First-principles data

## B1 rubidium iodide, external pressure of 0.5 GPa
GGA-PBE results
V/N: 50.4 Å3/atom
experimental value: RbI (Fm-3m) at ambient pressure: volume = 49.47 Å³/atom (diffraction)

## Al2SnO5 (Cmcm), +1.6% biaxial strain in the (001) plane
GGA-PBEsol results
average electron effective mass: 0.37 m₀

## BaSrNBr (No. 160)
GGA-PBEsol results
V/N: 26.2 Å3/atom

## Li2PdO2 (Immm), -2.25% uniaxial strain along [010], other dimensions held
GW (G₀W₀@PBEsol) results
theoretical E_gap: 2.94 eV

## Y₃Ni₁₃B₂ (No. 191), external pressure of 1.5 GPa
r2SCAN meta-GGA results
magnetic moment per atom: 0.09 μB/atom
experimental value: Y3Ni13B2 (phase not stated) at ambient pressure: saturation moment per atom = 0.0139 μB (5 K, in 5 T, weak ferromagnetism)

## In₃GaSe₃S, isolated sheet, biaxial strain ε∥ = -1.5%
GGA-PBE results
remark: doubtful
ionization energy: 5.97 eV

## NaCa (No. 123)
SevenNet-0 (machine-learned potential) results
lowest Γ-point phonon frequency excluding acoustic modes (imaginary reported as negative): 77.44 cm-1

## YRe2SiC (Cmcm), +1% biaxial strain in the (001) plane
GGA-PBE results
lattice parameter a: 3.992 Å
unit-cell parameter b: 11.04 Å
c: 7.203 Å
density: 10.50 g/cm3
average nearest-neighbour interatomic distance: 2.216 Å
shortest Si–neighbor distance in the first coordination shell: 2.477 Å

## ordered CuGa₀.₂₅Al₁.₇₅ (No. 160)
MACE-MPA-0 (machine-learned potential) results
ΔHf: -0.17 eV/atom

## HfNbCN (P4/mmm)
GGA-PBE results
lattice parameter a: 3.184 Å
c: 4.552 Å
density: 10.70 g/cm3
average nearest-neighbour interatomic distance: 2.251 Å

## wurtzite aluminum antimonide
DFT-LDA results
V/N: 28.4 Å3/atom
experimental value: AlSb (F-43m): volume = 28.86 Å³/atom (diffraction)

## Al3P2As (I-4m2)
PBE+D3(BJ) results
V/N: 21.1 Å3/atom

## Co₃NiGe₄ (No. 146), +1.6% biaxial strain parallel to (0001), zero out-of-plane strain
PET-OMAD-S (machine-learned potential) results
E(ε) − E(0): 7.019 meV per atom
average in-plane stress (σxx + σyy)/2 (tensile > 0): 5.564 GPa

## MnPd₂ (No. 62), -2% equibiaxial strain in (001)
GGA-PBEsol results
near-Fermi-level density of states (DOS, window half-width ≈ 0.4 eV): 0.591 states/eV per atom
largest on-site spin moment: 3.672 Bohr magnetons
E(ε) − E(0): 11.37 meV per atom
average in-plane stress (σxx + σyy)/2 (tensile > 0): -6.458 GPa
experimental value: unstrained MnPd2 (orthorhombic, Pnma): ordered moment = 4 μB (powder, for Mn, sample with 32 at% Mn, neutron diffraction)

## Fe₂Co₂Pd₃Ni (No. 10), +0.8% equibiaxial strain in (001)
PW91 results
magnetic moment per atom: 1.44 μB/atom

## Hf₂SSeTe₂ (No. 12)
GGA-PBE results
⟨d⟩ from the Hf site to its 6 NNs: 2.764 Å

## Cs₃Rb₂Br₂I₃ (No. 139), under uniaxial strain of +0.8% in the [001] direction
PET-OMAD-S (machine-learned potential) results
V/N: 49.6 Å3/atom

## ordered In₀.₅Ga₀.₅P (No. 156), -4.5% biaxial strain parallel to (0001), zero out-of-plane strain
PBE0 results
theoretical E_gap: 2.35 eV
experimental value: In0.5Ga0.5P (phase not stated): band gap = 1.83 eV (p-type)

## Pb2TiSnO6 (Pmm2), -0.75% biaxial strain in the (100) plane
GGA-PBE results
average electron effective mass: 0.60 m₀

## La2YLuO6 (P3m1), -0.5% uniaxial strain along [0001]
AM05 results
directional harmonic mean hole mass ⟨1/mh*⟩⁻¹: 1.103 m₀

## yttrium niobate (No. 115)
GGA-PBEsol results
V/N: 11.3 Å3/atom
experimental value: YNbO4 (C2/c): volume = 12.36 Å³/atom (diffraction)

## CaZn₂ (No. 74)
GGA-PBEsol results
maximum first-shell bond length around calcium: 3.701 Å

## Ta₄AlTe₈ (No. 216)
r2SCAN meta-GGA results
remark: doubtful
near-Fermi-level density of states (DOS, window half-width ≈ 0.4 eV): 0.430 states/eV per atom

## Cu₂ScAlO₄ (No. 164)
MACE-MPA-0 (machine-learned potential) results
V/N: 11.8 Å3/atom